Calculated properties

compound & space group & system & theory & remark & result & experimental value \\
\hline
hexagonal dizirconium silicide & P$\bar{6}$2m & - & DFT (PBEsol) & - & mean atomic volume 19.3 Å³/atom & Zr2Si (I4/mcm): volume = 19.29 Å³/atom (diffraction) \\
orthorhombic Pt$_{3}$Rb$_{2}$Te$_{4}$ & Fmmm & on the lattice of Cs2Pt3Te4 & DFT (r2SCAN) & - & calculated bandgap 1.10 eV & - \\
tetragonal Ge$_{3}$S$_{2}$Se & P4/mmm & - & SevenNet-l3i5 (machine-learned potential) & - & mean atomic volume 21.2 Å³/atom & - \\
tetragonal ordered Mg$_{0.75}$Cd$_{0.25}$O & P4/nmm & on the lattice of Mg3ZnO4 & hybrid DFT (HSE06) & - & calculated E$_{g}$^dir 5.138 eV & - \\
cubic Ni$_{2}$ZnSb & Fm$\bar{3}$m & - & hybrid DFT (HSE06) & - & bulk modulus B 135 GPa & - \\
tetragonal Au$_{3}$ZnTa$_{4}$Zr$_{4}$ & I4mm & - & DFT (r2SCAN) & - & lowest Γ-point phonon frequency excluding acoustic modes (imaginary reported as negative) 57.34 cm^-1 & - \\
Y2TiMoO8 & I-4 & - & DFT (r2SCAN) & - & lowest Γ-point phonon frequency excluding acoustic modes (imaginary reported as negative) 105.6 cm^-1 & - \\
Ba3As3P3N8O6 & P1 & - & hybrid DFT (HSE06) & - & calculated bandgap 5.18 eV & - \\
Ti2VMoN2 & Imm2 & - & DFT (PBEsol) & - & bulk modulus B 213 GPa & - \\
zincblende cadmium sulfide & F$\bar{4}$3m & - & AFQMC & - & bulk modulus B 64 GPa & CdS (P63mc): bulk modulus = 64.3 GPa \\
tetragonal Rh$_{4}$MnTa$_{3}$ & I4/mmm & - & hybrid DFT (HSE06) & - & DOS within ~0.2 eV of E$_{F}$ 0.539 states/eV per atom; spin polarisation near the Fermi level -4.18 %; largest single-site spin moment (m$_{max}$) 4.262 μB & - \\
orthorhombic AgCs$_{2}$F$_{3}$ & Immm & - & DFT (PBEsol) & without LO-TO splitting & highest optical phonon frequency at Γ 233 cm^-1 & - \\
cubic AgNi$_{7}$ & Fm$\bar{3}$m & on the lattice of Pd7Ag & DFT (r2SCAN) & - & calculated bandgap 0.00 eV & - \\
tetragonal Zr$_{5}$Ta$_{2}$ & I4/mmm & - & PET-MAD-S 1.6 (machine-learned potential) & - & c$_{44}$ 45.48 GPa; ν (Hill average) 0.339; longitudinal sound speed in the polycrystalline material 3.760 km s⁻¹; polycrystalline transverse sound velocity 1.856 km s⁻¹; Debye temperature from elastic constants 221.7 K & - \\
monoclinic Ga$_{2}$AlP$_{2}$Sb & Cm & - & SOGGA & - & mean atomic volume 22.5 Å³/atom & - \\
Ti4TaAg3Al2 & P4mm & on the lattice of Ti4TaRu3Al2 & AM05 & - & calculated bandgap 0.00 eV & - \\
Mg2Zn5Te7 & R3m & - & SOGGA & - & enthalpy of formation -0.44 eV atom⁻¹ & - \\
ScBS3 & C2/m & - & optB88-vdW & - & mean atomic volume 16.5 Å³/atom & - \\
InGa5PBi5 & P3m1 & - & hybrid DFT (HSE06) & - & DOS within ~0.4 eV of E$_{F}$ 0.076 states/eV per atom & - \\
rhombohedral lithium nitrate & R32 & - & vdW-DF-cx & - & enthalpy of formation -1.24 eV atom⁻¹ & LiNO3 (R-3c): formation enthalpy = -483.1 kJ/mol, or -1.001 eV/atom (298 K) \\
orthorhombic ZnCaSrAs$_{2}$ & Cmc2$_{1}$ & +1.6% biaxial strain in the (100) plane, other dimensions held & DD-r2SCANH & - & calculated E$_{g}$^dir 1.548 eV & - \\
ZnBaTe2O7 & Ama2 & - & BLYP & - & calculated E$_{g}$^dir 1.981 eV & - \\
rock-salt GaN & Fm-3m & +4.5% biaxial strain in the (110) plane & PET-OMat-S (machine-learned potential) & - & mean atomic volume 10.5 Å³/atom & unstrained GaN (P63mc): volume = 11.52 Å³/atom (diffraction) \\
orthorhombic ordered Si$_{0.5}$Ge$_{0.125}$Sn$_{0.375}$ & Pmm2 & - & MACE-MPA-0 (machine-learned potential) & - & bulk modulus B 62 GPa & - \\
trigonal Ti$_{2}$Nb$_{3}$HfN$_{6}$ & P3m1 & - & hybrid DFT (HSE06) & - & calculated bandgap 0.00 eV & - \\
trigonal ZnCdMgO$_{3}$ & P$\bar{3}$m1 & -3% uniaxial strain along [0001], other dimensions held & r2SCAN-L & - & calculated E$_{g}$^dir 1.506 eV & - \\
orthorhombic ZnInTlSiTe$_{4}$ & I222 & +1.5% uniaxial strain along [100], other dimensions held & SevenNet-l3i5 (machine-learned potential) & without LO-TO splitting & highest optical phonon frequency at Γ 326 cm^-1 & - \\
monoclinic MgB$_{2}$F$_{8}$ & C2/m & - & rVV10 & - & a 8.847 angstrom; unit cell dimension b 5.150 angstrom; c-axis length 5.596 angstrom; density ρ 2.578 g/cc; mean NN distance 1.460 angstrom; conventional unit-cell parameter β 90.11 ° & - \\
orthorhombic Al$_{5}$Mo$_{3}$ & Cmmm & - & DFT (LDA) & doubtful: it includes the strain energy of another functional's geometry & enthalpy of formation -0.16 eV atom⁻¹ & - \\
A15 trichromium silicide & - & - & SCAN & - & DOS within ~0.2 eV of E$_{F}$ 0.637 states/eV per atom & - \\
orthorhombic CdCa$_{2}$Se$_{3}$ & Immm & - & DFT (r2SCAN) & - & mean atomic volume 26.8 Å³/atom & - \\
monoclinic MgCa$_{2}$TeO$_{6}$ & C2/m & - & DFT (LDA) & doubtful: it includes the strain energy of another functional's geometry & enthalpy of formation -2.70 eV atom⁻¹ & - \\